| formula | symmetry | case | theory | volume [Å³/atom] | expt. |
|---|---|---|---|---|---|
| Fe8Co5Pd3 | Cmm2 | - | PET-OMat-S (machine-learned potential) | 12.5 | - |
| NbInC2 | P6_3mc | -1.2% biaxial strain in the (11-20) plane | GGA-PBEsol | 15.1 | - |
| Co9S8 | Fm-3m | -1% uniaxial strain along [001] | r²SCAN | 13.4 | unstrained Co9S8 (Fm-3m): volume 14.39 Å³/atom (diffraction) |
| ordered BaZr0.5Ti0.5O3 | Pmm2 | started as Pm | GGA-PBEsol | 13.8 | - |
| TiPbO2Se | P4/mmm | - | MACE-MPA-0+D3(BJ) (machine-learned potential) | 16.2 | - |
| AlCuRh | Pmmm | - | MACE-MPA-0 (machine-learned potential) | 16.2 | - |
| ZrHfCN | R3m | -1.5% biaxial strain in the (0001) plane | GGA-PBEsol | 11.8 | - |
| CdCl2-type NiCl2 | - | +1% biaxial strain in the (0001) plane | r²SCAN+rVV10 | 19.8 | unstrained NiCl2 (R-3m): volume 20.31 Å³/atom (diffraction) |
| WZ InP | - | - | r²SCAN | 25.7 | InP (F-43m): volume 25.27 Å³/atom (diffraction) |
| PbGe2Si2 | R3m | at 1 GPa | GGA-PBE | 25.3 | - |
| Sn2PbBaO6 | P4/mmm | at 5 GPa | PET-OMat-S (machine-learned potential) | 13.9 | - |
| CuGaRbAs2 | P-4m2 | - | LDA | 25.2 | - |
| MgCd2 | C2/m | +1% biaxial strain in the (001) plane | MACE-MPA-0 (machine-learned potential) | 22.1 | - |
| ordered CdS0.5Se0.25Te0.25 | Pm | at 2 GPa | GGA-PBEsol | 26.9 | - |
| Heusler Co2MnGa | Fm-3m | - | GGA-PBE | 11.8 | - |
| ordered Au2Sb0.5As0.5 | P4mm | - | GGA-PBE | 20.7 | - |
| VHfO4 | Pc | - | MACE-MPA-0 (machine-learned potential) | 11.0 | - |
| ordered Zr0.5Ti0.5I4 | C2 | -1% biaxial strain in the (100) plane | r²SCAN+D3(BJ) | 38.7 | - |
| fcc Ti | - | - | LAK | 18.2 | Ti (P63/mmc): volume 17.66 Å³/atom (diffraction) |
| ScZrH4 | R-3m | - | GGA-PBE | 9.1 | - |
| beta-Lu2Si2O7 | - | -1.2% uniaxial strain along [100] | PET-OMat-S (machine-learned potential) | 12.6 | unstrained Lu2Si2O7 (C2/m): volume 12.51 Å³/atom (293 K, diffraction) |
| Al2Sn | Pnnm | - | r²SCAN | 23.7 | - |
| In3GaN4 | P-43m | +2.4% biaxial strain in the (110) plane | GGA-PBEsol | 14.8 | - |
| ordered Ge0.25Si0.75O2 | C2/m | -1% uniaxial strain along [001] | SevenNet-l3i5 (machine-learned potential) | 8.4 | - |
| LaB12Sn | P4/mmm | - | GGA-PBEsol | 10.2 | - |
| TiNbSe4 | Cmmm | - | GGA-PBE | 23.5 | - |
| Ti2HfPb3O9 | Cmm2 | - | GGA-PBEsol | 13.0 | - |
| NbVO4 | I-4m2 | - | PET-OMat-S (machine-learned potential) | 12.9 | - |
| PdPtV6 | P4/mmm | - | r²SCAN | 13.7 | - |
| HfSnO4 | Pmn21 | - | GGA-PBEsol | 12.3 | - |
| LaLiO2 | C2/m | - | GGA-PBEsol | 17.5 | - |
| Au5Ba | P6/mmm | - | r²SCAN+D3(BJ) | 21.9 | volume 21.23 Å³/atom (diffraction) |